First-principles data

H5NF2 in Imm2 by HSE06+D3 (remark: without LO-TO splitting) → maximum zone-center phonon frequency (no LO-TO splitting) 3469 cm⁻¹
Ca2TaN3 in C2/c by PBEsol (remark: without LO-TO splitting) → maximum zone-center phonon frequency (no LO-TO splitting) 763 cm⁻¹
RuSi in Pnma by r2SCAN (remark: without LO-TO splitting) → maximum zone-center phonon frequency (no LO-TO splitting) 428 cm⁻¹
Ga2 V2 Y1 in I4/mmm, No. 139, at 5 gigapascals by HSE06 (remark: without LO-TO splitting) → maximum zone-center phonon frequency (no LO-TO splitting) 287 cm⁻¹
tetragonal zircon BiVO₄ in I4₁/amd, No. 141, (001) in-plane biaxial strain of +1.5% by HSE06 (remark: without LO-TO splitting) → maximum zone-center phonon frequency (no LO-TO splitting) 893 cm⁻¹ [expt.: unstrained BiVO4 (I41/amd): highest zone-centre phonon 858 cm⁻¹ (Raman)]
ZrTiSnS6 in P3m1 by rVV10 (remark: without LO-TO splitting) → maximum zone-center phonon frequency (no LO-TO splitting) 349 cm⁻¹
WC-type ZrTe, (101̄0) in-plane biaxial strain of +1.6% by PET-OMat-S (machine-learned potential) (remark: without LO-TO splitting) → maximum zone-center phonon frequency (no LO-TO splitting) 196 cm⁻¹
Pd2Te2SeS in Pm by PET-OMat-S (machine-learned potential) (remark: without LO-TO splitting) → maximum zone-center phonon frequency (no LO-TO splitting) 232 cm⁻¹
Hf1 N1 Ti2 in Cmmm, No. 65 by PBEsol (remark: without LO-TO splitting) → maximum zone-center phonon frequency (no LO-TO splitting) 665 cm⁻¹
BeCu2SnSeS3 in P1, at 20 GPa by r2SCAN (remark: without LO-TO splitting) → maximum zone-center phonon frequency (no LO-TO splitting) 683 cm⁻¹
Al1 As2 Ga1 in P2/m, No. 10 by r2SCAN (remark: without LO-TO splitting) → maximum zone-center phonon frequency (no LO-TO splitting) 405 cm⁻¹
Pt3Au2 in P-3m1, +1% biaxial strain in the (11-20) plane by EAM (force field) (remark: without LO-TO splitting) → maximum zone-center phonon frequency (no LO-TO splitting) 146 cm⁻¹
Ni1 Pt1 Sr1 in Imma, No. 74 by PBEsol (remark: without LO-TO splitting) → maximum zone-center phonon frequency (no LO-TO splitting) 206 cm⁻¹
FrLi3S2 in P-3m1 by BLYP+D4+SOC (remark: without LO-TO splitting) → maximum zone-center phonon frequency (no LO-TO splitting) 668 cm⁻¹
Mg2 O4 Sn1 in Imma, No. 74 by SevenNet-l3i5 (machine-learned potential) (remark: without LO-TO splitting) → maximum zone-center phonon frequency (no LO-TO splitting) 680 cm⁻¹
Cu2 F5 O1 P1 in Imm2, No. 44 by r2SCAN (remark: doubtful: it relaxed to a cell whose proportions differ from the given one's by over 8%; without LO-TO splitting) → maximum zone-center phonon frequency (no LO-TO splitting) 909 cm⁻¹
Ca3 S2 Sr1 Te2 in Cmmm, No. 65, (001) in-plane biaxial strain of +1.5% by PBEsol (remark: without LO-TO splitting) → maximum zone-center phonon frequency (no LO-TO splitting) 258 cm⁻¹
VRhSb in F-43m, at 7.5 GPa by MACE-MPA-0 (machine-learned potential) (remark: without LO-TO splitting) → maximum zone-center phonon frequency (no LO-TO splitting) 206 cm⁻¹
Au1 S1 Sr1 Te2 Y1 in Cmcm, No. 63 by PBEsol (remark: without LO-TO splitting) → maximum zone-center phonon frequency (no LO-TO splitting) 226 cm⁻¹
As2 Cd1 Rb2 Sr1 in P4̄m2, No. 115 by PBEsol (remark: without LO-TO splitting) → maximum zone-center phonon frequency (no LO-TO splitting) 193 cm⁻¹
SrPdO3 in P63mc by r2SCAN (remark: without LO-TO splitting) → maximum zone-center phonon frequency (no LO-TO splitting) 632 cm⁻¹
Cd2 Cs4 Si1 Sn1 in Amm2, No. 38 by r2SCAN (remark: without LO-TO splitting) → maximum zone-center phonon frequency (no LO-TO splitting) 286 cm⁻¹
Hg7 S1 Se7 Zn1 in P3m1, No. 156 by PET-MAD-S 1.6+D3(BJ) (machine-learned potential) (remark: without LO-TO splitting) → maximum zone-center phonon frequency (no LO-TO splitting) 256 cm⁻¹
Ag2 Al1 In1 Pd2 Zr2 in P4̄m2, No. 115 by PBEsol (remark: without LO-TO splitting) → maximum zone-center phonon frequency (no LO-TO splitting) 246 cm⁻¹
Sb2AlNAs2 in P3m1 by HSE06 (remark: without LO-TO splitting) → maximum zone-center phonon frequency (no LO-TO splitting) 405 cm⁻¹
Cd1 K2 S4 Sn1 in I4̄2m, No. 121, at 4.5 gigapascals by r2SCAN (remark: without LO-TO splitting) → maximum zone-center phonon frequency (no LO-TO splitting) 373 cm⁻¹
As1 B4 P2 Sb1 in P4̄m2, No. 115 by PBEsol (remark: without LO-TO splitting) → maximum zone-center phonon frequency (no LO-TO splitting) 745 cm⁻¹
Ag1 Br6 Fr2 Lu1 in Fm3̄m, No. 225 by r2SCAN (remark: without LO-TO splitting) → maximum zone-center phonon frequency (no LO-TO splitting) 183 cm⁻¹
Zn3V2O8 in P-1, at 5 GPa by r2SCAN (remark: without LO-TO splitting) → maximum zone-center phonon frequency (no LO-TO splitting) 916 cm⁻¹
LiFe2IO6 in R3 by HISS (remark: without LO-TO splitting) → maximum zone-center phonon frequency (no LO-TO splitting) 754 cm⁻¹
Al1 Ti1 Zn1 in P6̄m2, No. 187, in the unit cell of TiZnGa by HSEsol (remark: without LO-TO splitting) → maximum zone-center phonon frequency (no LO-TO splitting) 387 cm⁻¹
TlInS in Cmcm by PET-OMAD-S (machine-learned potential) (remark: without LO-TO splitting) → maximum zone-center phonon frequency (no LO-TO splitting) 216 cm⁻¹